Computed values

| crystal | symmetry | case | functional | remark | result | lab value |
|---|---|---|---|---|---|---|
| Pt3Se8Sn | C2/m | +2% (100) biaxial strain, out-of-plane dimension fixed | GFN1-xTB (tight binding) | - | N(E) within ~0.4 eV of E_F 0.327 states/eV per atom | - |
| Ru3WO8 | R-3 | +2.4% biaxial strain in the (0001) plane, other dimensions held | DFT (PBE) | - | N(E) within ~0.4 eV of E_F 0.685 states/eV per atom | - |
| FeMnPd | I4mm | at the lattice parameters of MnFeNi | DFT (PBEsol) | - | N(E) within ~0.4 eV of E_F 1.190 states/eV per atom; largest single-site spin moment (m_max) 1.289 μ_B | - |
| Ni3Ti-type HfPt3 | - | - | vdW-DF-cx | - | N(E) within ~0.4 eV of E_F 0.202 states/eV per atom | - |
| CuO6Sn5 | P4mm | -2.4% biaxial strain parallel to (001) | rev-vdW-DF2 | - | N(E) within ~0.4 eV of E_F 0.131 states/eV per atom; energy relative to the unstrained structure 12.58 meV atom⁻¹; mean in-plane stress σ_∥ (positive = tensile) -4.913 GPa | - |
| Be2NiAgAl2 | Pm | at 12 GPa | DFT-LDA | - | N(E) within ~0.4 eV of E_F 0.293 states/eV per atom | - |
| HfMo3N6Nb2 | P3m1 | -3% axial strain in the [1-100] direction | DFT (r2SCAN) | - | N(E) within ~0.4 eV of E_F 0.366 states/eV per atom; energy relative to the unstrained structure 12.56 meV atom⁻¹; tension-positive uniaxial stress -13.35 GPa | - |
| Ba3Mn2O9Rh | R3m | - | DFT (PBEsol) | doubtful | N(E) within ~0.4 eV of E_F 0.321 states/eV per atom; spin polarisation in the vicinity of the Fermi level -31.26 % | - |
| HfIr8Sc3 | R3m | - | BLYP | - | N(E) within ~0.4 eV of E_F 0.766 states/eV per atom | - |
| MoS2 | Pa-3 | at 1.5 GPa | DFT-LDA | - | N(E) within ~0.4 eV of E_F 1.008 states/eV per atom; spin polarisation in the vicinity of the Fermi level 1.27 %; largest single-site spin moment (m_max) 0.523 μ_B | - |
| Sc3YIn2Ga3Sb9 | P31m | - | DFT (PBEsol) | - | N(E) within ~0.4 eV of E_F 0.546 states/eV per atom | - |
| D88 Si3Zr5 | - | - | LAK | - | N(E) within ~0.4 eV of E_F 0.445 states/eV per atom | - |
| BaCuF4 | Cmc2_1 | - | PBE+U | - | N(E) within ~0.4 eV of E_F 0.254 states/eV per atom | - |
| ordered W0.125Mo0.875N | P3m1 | - | DFT (PBEsol) | - | N(E) within ~0.4 eV of E_F 0.405 states/eV per atom | - |
| ordered Si0.5Ge2.5Sb4 | Pm | - | SCAN | - | N(E) within ~0.4 eV of E_F 0.271 states/eV per atom | - |
| O4RuTi | P-42_1m | +1% biaxial strain parallel to (100) | DFT (r2SCAN) | - | N(E) within ~0.4 eV of E_F 0.489 states/eV per atom; energy relative to the unstrained structure 1.409 meV atom⁻¹; mean in-plane stress σ_∥ (positive = tensile) 2.321 GPa | - |
| Sb4Si3 | P6_3/m | +3% axial strain in the [1-100] direction | TPSS | doubtful | N(E) within ~0.4 eV of E_F 0.297 states/eV per atom | - |
| W3TaS6Se2 | Imm2 | - | GFN1-xTB (tight binding) | - | N(E) within ~0.4 eV of E_F 0.323 states/eV per atom | - |
| C7GeSi8 | Pm | +1.2% axial strain in the [001] direction | DFT (PBE) | - | N(E) within ~0.4 eV of E_F 0.078 states/eV per atom; energy relative to the unstrained structure 1.694 meV atom⁻¹; tension-positive uniaxial stress 4.366 GPa | - |
| AlW2 | P4_2/mnm | - | DFT (r2SCAN) | - | N(E) within ~0.4 eV of E_F 0.491 states/eV per atom | - |
| As2O2WZr | Cm | at the lattice parameters of ZrWP2O2 | DFT (PBE) | - | N(E) within ~0.4 eV of E_F 0.376 states/eV per atom | - |
| Nb3Ti2Ge3 | P63/mcm | - | revTPSS | - | N(E) within ~0.4 eV of E_F 0.865 states/eV per atom | - |
| O8Ti3V | Cmmm | +2.4% biaxial strain parallel to (001) | DFT (PBE) | doubtful | N(E) within ~0.4 eV of E_F 0.287 states/eV per atom; spin polarisation in the vicinity of the Fermi level 87.56 % | - |
| C5Ge2Sn5 | Cm | - | DFT (r2SCAN) | - | N(E) within ~0.4 eV of E_F 0.211 states/eV per atom | - |
| Hf2NbO8Zr | Amm2 | +0.75% axial strain in the [100] direction | DFT (PBE) | doubtful | N(E) within ~0.4 eV of E_F 0.304 states/eV per atom | - |
| GaB2Sb2P | Amm2 | - | SCAN | - | N(E) within ~0.4 eV of E_F 0.271 states/eV per atom | - |
| Co3RuSi8 | R-3m | at 5 GPa | DFT (PBE) | - | N(E) within ~0.4 eV of E_F 0.347 states/eV per atom | - |
| TiZn2 | P6_3/mmc | - | DFT (PBEsol) | - | N(E) within ~0.4 eV of E_F 1.133 states/eV per atom; largest single-site spin moment (m_max) 0.001 μ_B | - |
| Al4InN6P | P3m1 | - | DFT (PBEsol) | - | N(E) within ~0.4 eV of E_F 0.081 states/eV per atom | - |
| Fe3Se3Tl | P6_3/m | spins antiparallel between neighbouring (0001) planes | optB86b-vdW | - | N(E) within ~0.4 eV of E_F 0.913 states/eV per atom; largest single-site spin moment (m_max) 2.100 μ_B | - |
| Co | Fm-3m | FM | DFT (r2SCAN) | - | N(E) within ~0.4 eV of E_F 0.725 states/eV per atom; spin polarisation in the vicinity of the Fermi level -65.36 %; largest single-site spin moment (m_max) 1.874 μ_B | Co (cubic close-packed (fcc), nanocrystalline, Fm-3m): ordered moment 1.8 μB (film, 21.6 nm, for Co, 300 K, SQUID magnetometry) |
| PdPtSe3Te | Pc | +2% biaxial strain parallel to (001) | rev-vdW-DF2 | - | N(E) within ~0.4 eV of E_F 0.258 states/eV per atom; energy relative to the unstrained structure 5.802 meV atom⁻¹; mean in-plane stress σ_∥ (positive = tensile) 2.012 GPa | - |